According to PET-OMat-S (machine-learned potential), TiAl3-type InPd3 (space group No. 139) (2.5 GPa) (remark: without LO-TO splitting) has a highest zone-center phonon frequency of 199 cm-1.
At the HISS level, Mo5Ta (space group No. 12) shows a density of states within about 0.2 eV of the Fermi level of 0.345 states/eV per atom.
At the GAM level, GaTaTiC (space group No. 164) (-1.5% biaxial strain parallel to (0001)) shows a density of states within about 0.2 eV of the Fermi level of 0.266 states/eV per atom, an energy relative to the unstrained cell of 7.810 meV/atom and a mean in-plane stress, positive in tension of -6.005 GPa.
At the PET-OMat-S (machine-learned potential) level, Ga2Fe2YC (space group No. 123) (+3% biaxial strain parallel to (001)) shows a lowest optical phonon at the zone centre (negative if imaginary) of 151.2 cm⁻¹.
According to rev-vdW-DF2, RhCaN (space group No. 123) has a formation energy of -0.74 eV/atom.
At the HISS level, CuPdV3 (space group No. 42) shows a calculated band gap of 0.00 eV.
At the MACE-MPA-0 (machine-learned potential) level, ordered YSc0.5In0.5N2 (space group No. 123) (-1.5% biaxial strain parallel to (001)) (remark: without LO-TO splitting) shows a highest zone-center phonon frequency of 468 cm-1.
According to SevenNet-0 (machine-learned potential), BiTl2YS4 (space group No. 10) has a volume of 27.3 Å³/atom.
According to HISS, VScO2Br2 (space group No. 25) has a calculated band gap of 3.44 eV.
At the MACE-MPA-0 (machine-learned potential) level, In2SiO (space group No. 122) shows a volume of 21.5 Å³/atom.
According to DFT (LDA), ordered Hf0.75Ti0.25C (space group No. 139) (remark: doubtful: it includes the strain energy of another functional's geometry) has a formation energy of -0.94 eV/atom.
According to SevenNet-l3i5 (machine-learned potential), LiCsSO4 (space group No. 216) has a bulk modulus of 36 GPa.
At the DFT-r2SCAN level, RaSnO3 (space group Pm-3m) shows a lowest optical phonon at the zone centre (negative if imaginary) of 129.9 cm⁻¹ and a birefringence (extraordinary less ordinary index) of 0.000.
According to LDA+U, NaCoF6 (space group R-3) has a net magnetic moment of 0.25 μB/atom.
At the DFT-r2SCAN level, NbInO4 (space group No. 12) (remark: without LO-TO splitting) shows a highest zone-center phonon frequency of 945 cm-1. As measured, NbInO4 (P2/c) has a highest zone-centre phonon of 817 cm⁻¹ (powder, Raman spectroscopy).
According to PET-OMAD-S (machine-learned potential), ordered Hg0.5Zn0.5S0.5Se0.5 (space group No. 160) (-1.5% biaxial strain parallel to (0001)) has a volume of 23.3 Å³/atom.
According to DFT-HSE06, WTiC (space group No. 109) has a density of states within about 0.4 eV of the Fermi level of 0.294 states/eV per atom.
According to MS-B86bl, CrVSe2 (space group No. 115) has a density of states within about 0.4 eV of the Fermi level of 0.264 states/eV per atom.
At the DFT-HSE06 level, Zn2Fe2OS3 (space group No. 21) (remark: doubtful) shows a calculated band gap of 2.16 eV.
At the SCAN+rVV10 level, ScIr2Ga (space group Fm-3m) shows a density of states within about 0.2 eV of the Fermi level of 0.078 states/eV per atom.
At the DFT-HSE06 level, ordered In0.8Al0.2Sb (space group No. 82) shows a formation energy of -0.24 eV/atom.
At the GAM level, rock-salt GaP (space group Fm-3m) shows a density of states within about 0.4 eV of the Fermi level of 0.485 states/eV per atom and a highest zone-centre vibration of the computed cell of 248.3 cm⁻¹.
According to TASK, AgCd2InS4 (space group I-42m) has a mean electron effective mass of 0.21 m_e.
At the DFT-HSE06 level, PbCa2 (space group No. 225) shows a volume of 36.8 Å³/atom.
At the HSE06+D3(BJ) level, ordered TiW0.5Mo0.5SSe3 (space group No. 25) (+2% biaxial (010) strain at constant perpendicular cell length) shows a calculated band gap of 0.00 eV.
At the DFT (LDA) level, CaB2SiO6 (space group No. 148) (+1% biaxial strain parallel to (11-20)) shows a calculated smallest direct gap of 5.831 eV.
At the PET-OMat-S (machine-learned potential) level, RuV2 (space group No. 164) shows a shear modulus (Hill average) of 99.53 GPa, a Young's modulus (Hill average) of 260.4 GPa, an elastic constant C11 of 347.7 GPa, an elastic constant C12 of 156.7 GPa, an elastic constant C13 of 172.0 GPa and an elastic constant C33 of 338.8 GPa.
According to DD-RSH-CAM, InSc2YN4 (space group No. 139) (uniaxial strain ∥ [110]: +2%, transverse dimensions constant) has a calculated band gap of 1.72 eV.
At the DFT-PBEsol level, HfCs2F6 (space group No. 225) shows a volume of 21.3 Å³/atom. When HfCs2F6 (P-3m1) is measured, the volume is 19.65 Å³/atom (diffraction).
According to r²SCAN+D3(BJ)-ATM, Li2InGaO4 (space group I-4) has a volume of 11.6 Å³/atom.
According to DFT-r2SCAN, ZnCuIr2 (space group No. 99) has a volume of 13.4 Å³/atom.
According to DFT-PBEsol, MnCuScGe2 (space group No. 119) has a calculated band gap of 0.00 eV.